Computed values

* Zr4NbN4 (zirconium niobium nitride) in I4/m, #87: PBEsol+DMFT largest lasting moment of a d shell in the paramagnet 0.142 μB, largest instantaneous moment of a d shell 1.664 μB, mass enhancement of the quasiparticles 1.052
* CClSb in I4mm, #107, at 1.5 gigapascals: r2SCAN+D3(BJ) electron effective mass 0.76 m_e
* Hf-Rh-Pd-Zn compound HfRhPdZn in I-4m2, #119: OFR2 volume 15.2 Å³/atom
* BaMn2Ge2 (barium manganese germanide) in I4/mmm, #139, -1% (001) biaxial strain: r²SCAN density of states within about 0.2 eV of the Fermi level 0.723 states/eV per atom, spin polarisation near the Fermi level 0.78 %, largest spin moment on one atom 2.909 μB [expt.: unstrained BaMn2Ge2 (I4/mmm): ordered moment 3.6 μB (for Mn, roughly, at 2 K, by neutron diffraction)]